Computed values

Q: What does DFT-r2SCAN give for Pb2AlTaO6 (lead aluminum tantalum oxide) (Fm-3m)?
A: The total magnetic moment per atom is 0.0 μ_B/atom.

Q: What does r²SCAN+D4 give for SbS3F5 (C2)?
A: The average volume per atom is 19 Å³/atom.

Task: estimate the r²SCAN+rVV10 with independent particles and HSE06's gap result for CsPdTlAs2 (Cmcm) (gap: HSE06, wavelength: 589, thickness: 500).
Answer: polarization anisotropy of the absorption onset 0.00 eV and ion-clamped dielectric constant within the independent-particle approximation (IPA) 15.72

Q: What does r²SCAN+rVV10 give for TlPb2Te2Br (I4/mmm)?
A: The formation energy with respect to competing phases is 30 meV atom⁻¹.

Task: estimate the DFT-r2SCAN result for monoclinic lanthanum phosphate (temperature: 300).
Answer: lattice contribution to the thermal conductivity at 300 K, maximized over direction (Boltzmann equation, r2SCAN functional) 4.10 W/(m·K), isotopically pure average lattice thermal conductivity at 300 K (r2SCAN, BTE) 3.31 W/(m·K), 4-phonon to total scattering rate ratio for heat-carrying modes (phonon BTE, r2SCAN, 300 K) 7 % and phonon MFP at 50% of cumulative κ_L at 300 K from the Boltzmann transport equation with r2SCAN 19.7 nm

Task: estimate the DFT-HSE06 result for K3Ba3AsP2 (Imm2).
Answer: calculated bandgap energy 1.7 eV

Q: What does AMSET (r²SCAN's bands fitted to HSE06's, with spin-orbit coupling) give for YHTe (P-6m2) (temperature: 300, bands: hse06, carriers: holes, doping: 19)?
A: The AMSET thermopower at 300 K for 10¹⁹ cm⁻³ hole doping is 145 μV/K, the (S²σ)_max for hole doping (AMSET, T = 300 K) is 9.5 μW/(cm K²) and the peak p-type ZT at 300 K with an assumed lattice thermal conductivity is 0.22.

Q: What does DFT-PBE give for KPt3AlSi (P-6m2)?
A: The ρ is 10.29 g/cc, the formation energy with respect to competing phases is 56 meV atom⁻¹, the cohesive energy is 4.89 eV per atom and the density of states at the Fermi level is 0.23 per eV per atom.

Task: estimate the DFT-r2SCAN result for Pb2InNb3O10 (Pmc21).
Answer: electron effective mass for density of states calculations 1.76 mₑ, lightest principal electron mass 0.45 mₑ, energy of the next band above the CBM at the same k-point, relative to the CBM 0.00 eV, DOS effective mass m_d* for holes 4.56 mₑ, hole effective mass in the lightest direction 3.46 mₑ and VB1–VB2 splitting at the VBM 1.19 eV

Q: What does HSE06+D3 give for molybdenum trisulfide (P-1)?
A: The formation energy per atom is -0.4 eV per atom.
In experiments on MoS3 (phase not stated), the formation enthalpy is -61.2 kcal/mol (298 K).

Task: estimate the derived from a calculation of effective masses (r²SCAN on HSE06+D3's structure, without spin-orbit coupling) result for Zn2SeBr2 (Cmc21).
Answer: r2SCAN mean in-plane electron effective mass m_e* 0.23 mₑ

Task: estimate the strained cells' stresses (r²SCAN) result for Ga2Al4O9 (gallium aluminum oxide) (P-3c1) (temperature: 300, bands: hse06, carriers: holes, doping: 19).
Answer: longitudinal elastic constant c_l (input to AMSET) 437 GPa

Q: What does r²SCAN+rVV10, from the optical spectrum give for BaNiSi (barium nickel silicide) (Pnma)?
A: The plasma frequency of the conduction electrons is 1.87 eV.

Q: What does DFT-r2SCAN give for Hf3N (hafnium nitride) (P63/mmc)?
A: The total magnetic moment per atom is 0.0 μ_B/atom.

Task: estimate the r²SCAN+rVV10 result for PbSn(CN2)2 (Pmc21).
Answer: electron effective mass for density of states calculations 1.21 mₑ, lightest principal electron mass 0.61 mₑ, m*_e along the heaviest axis 0.74 mₑ, energy of the next band above the CBM at the same k-point, relative to the CBM 0.00 eV, DOS effective mass m_d* for holes 5.68 mₑ and hole effective mass in the lightest direction 0.26 mₑ

Task: estimate the DFT-r2SCAN result for Rh2TaSn intermetallic (I4/mmm).
Answer: ρ 13.06 g/cc, formation energy with respect to competing phases 80 meV atom⁻¹, cohesive energy 6.00 eV per atom and density of states at the Fermi level 0.66 per eV per atom

Task: estimate the r²SCAN with spin-orbit coupling result for Cu2HgF8 (copper mercury fluoride) (I422).
Answer: Rashba spin-orbit coupling strength at the top of the valence band in r2SCAN 0.60 eV Å and ΔE_valley (VBM, r2SCAN) 0.000 meV

Q: What does linear response in PBEsol give for SrZn2 intermetallic (P6/mmm)?
A: The λ is 0.54.

Task: estimate the r²SCAN+D4 result for Ge2Te3I4 (P-3m1).
Answer: electron effective mass for density of states calculations 0.25 mₑ, smallest splitting between the lowest and next conduction bands near the conduction band minimum 0.28 eV, lightest principal electron mass 0.12 mₑ, energy of the next band above the CBM at the same k-point, relative to the CBM 0.41 eV, DOS effective mass m_d* for holes 3.18 mₑ and minimum VB1–VB2 splitting over states near the VBM 0.01 eV

Q: What does DFT-r2SCAN give for Ni5InP (nickel indium phosphide) (P4/mmm)?
A: The room-temperature resistivity is 11 uOhm cm.

Task: estimate the DFT-r2SCAN result for lithium gallate (Pna21).
Answer: electron band mass 0.42 mₑ

Q: What does optB86b-vdW give for TaI2Cl2 (Immm)?
A: The average volume per atom is 30 Å³/atom.

Q: What does anisotropic Eliashberg theory in r²SCAN give for Tl2Bi intermetallic (P-62m)?
A: The T_c (anisotropic Eliashberg, r2SCAN) is 2.9 K.

Task: estimate the r²SCAN+rVV10 result for InNbO3 (indium niobium oxide) (R-3).
Answer: calculated bandgap energy 0.9 eV

Task: estimate the DFT-r2SCAN result for DyTaN2 (dysprosium tantalum nitride) (P63/mmc).
Answer: formation energy per atom -1.7 eV per atom

Q: What does phonons alone in r²SCAN, at 300 K give for Nb3GeH (P42/mmc)?
A: The electron MFP at 300 K from r²SCAN is 3.9 nm.

Q: What does an optimally tuned hybrid with spin-orbit coupling give for Li2BaSnSe4 (lithium barium tin selenide) (I-42m)?
A: The calculated bandgap energy is 3.3 eV.
In the lab, it shows a band gap of 2.18 eV (tetragonal).

Task: estimate the PBEsol+U+V (U and V by linear response) result for manganese(II) bromide (I-42d) (element: Mn).
Answer: energy gap at the PBEsol+U+V level 3.67 eV
Measurements on MnBr2 (P-3m1) find a band gap of 5.1 eV (film, 2 layers, 1.7 K, scanning tunnelling spectroscopy).

Q: What does DFT-r2SCAN give for Li5B2H2 (P-6m2)?
A: The average volume per atom is 12 Å³/atom.

Task: estimate the DFT-r2SCAN result for Fe3PtN (iron platinum nitride) (Pm-3m).
Answer: √⟨v_F²⟩ 3.25 10⁵ m/s and ω_p²(majority spin) − ω_p²(minority spin) -4.3 eV²

Task: estimate the DFT-r2SCAN result for WOsSi (tungsten osmium silicide) (Pnma).
Answer: ρ 15.75 g/cc, formation energy with respect to competing phases 99 meV atom⁻¹, cohesive energy 7.08 eV per atom and density of states at the Fermi level 0.45 per eV per atom

Task: estimate the DFT-r2SCAN result for Ti2O3(TeO3) (P31m).
Answer: ρ 4.66 g/cc, formation energy with respect to competing phases 53 meV atom⁻¹ and cohesive energy 5.71 eV per atom